rock-salt YS, at 1 GPa by DFT-PBEsol → V/N 20.1 Å³/atom; vs experiment: YS (Fm-3m) at ambient pressure: volume = 20.65 Å³/atom (diffraction)
Cs2AgSbCl6 double perovskite in Fm-3m by MS2 → harmonic average of the effective mass of holes over crystal directions 0.403 m0
CdZn2Se3 in I-4m2 by PET-OMAD-S (machine-learned potential) → ΔE_f -0.63 eV per atom
Ti2AlC MAX phase, (0001) biaxial strain, ε = -0.75% by SevenNet-l3i5 (machine-learned potential) → E(ε) − E(0) 1.529 meV atom⁻¹, average of the two in-plane principal stresses (tension taken as positive) -2.349 GPa
B2 MgAg in Pm-3m by PET-MAD-S 1.6 (machine-learned potential) (remark: without LO-TO splitting) → highest optical phonon frequency at Γ 206 cm⁻¹
rock-salt BaSe in Fm-3m by PET-OMAD-S (machine-learned potential) → V/N 35.3 Å³/atom; vs experiment: volume = 35.94 Å³/atom (diffraction)
wurtzite InSb in P63mc, B4-type starting model by DFT-PBEsol → ΔE_f -0.06 eV per atom; vs experiment: InSb (F-43m): formation enthalpy = -30.5 kJ/mol
zinc-blende AlP by PBE+D3(BJ) → V/N 20.3 Å³/atom
Na2Te in Fm-3m, -2% uniaxial strain along [001] by DFT-PBEsol → bulk modulus 21 GPa
MoWSi4 in Cmmm by DFT-PBEsol (remark: without LO-TO splitting) → highest optical phonon frequency at Γ 442 cm⁻¹
fluorite-type PtAl2 by DFT-PBEsol → electronic DOS in a window of about ±0.2 eV centered on the Fermi energy 0.390 states/eV per atom, mean Fermi velocity ⟨v_F⟩ 9.981 10⁵ m/s, free-carrier plasma energy averaged over all directions 7.969 eV, ⟨ρλ⟩ (orientational average) 8.218 10⁻¹⁶ Ω m²
rock-salt LaTe, at 3 GPa by DFT-r2SCAN → electron-phonon resistivity at 300 K 25.2 μΩ·cm; vs experiment: LaTe (NaCl type, Fm-3m) at ambient pressure: resistivity = 50 μΩ cm
alpha-alane (AlH3), (0001) biaxial strain, ε = -0.75% by HSE06@PBE → computed direct band gap 3.800 eV; vs experiment: unstrained AlH3 (R-3c): optical gap = 3.72 eV (powder, UV-vis diffuse reflectance absorption edge)
Mg3ZnO4 in P4/mmm, (001) biaxial strain, ε = -1.6% by PW91 → E(ε) − E(0) 4.596 meV atom⁻¹, average of the two in-plane principal stresses (tension taken as positive) -5.015 GPa
gamma-TiAl in P4/mmm, +3% biaxial strain in the (001) plane, other dimensions held by DFT-PBE → electronic DOS in a window of about ±0.2 eV centered on the Fermi energy 0.966 states/eV per atom, mean Fermi velocity ⟨v_F⟩ 3.528 10⁵ m/s, free-carrier plasma energy averaged over all directions 4.589 eV, unscreened plasma energy in the basal plane 4.750 eV, ħω_p,c 4.247 eV, ⟨ρλ⟩ (orientational average) 9.299 10⁻¹⁶ Ω m²
MoPdSi2 in P4/mmm by PET-OMat-S (machine-learned potential) (remark: without LO-TO splitting) → highest optical phonon frequency at Γ 300 cm⁻¹